Computed values

[r2SCAN+rVV10] Au2Bi2ZrO4Se2 in I4/mmm (remark: doubtful: it includes the strain energy of another functional's geometry): heat of formation = -1.44 eV/atom
[PBEsol] BaMn2As2O in P4/mmm, spins parallel: calculated VBM–CBM gap = 0.00 eV
[r²SCAN] BaLi2Si in P63/mmc: N(E) within ~0.2 eV of EF = 0.187 states/eV per atom
[r2SCAN+rVV10] β-PbO in Pbcm, +1% uniaxial strain along [010]: volume = 19.3 Å³ per atom; vs experimental value: unstrained PbO (Pbcm): volume = 19.22 Å³/atom (diffraction)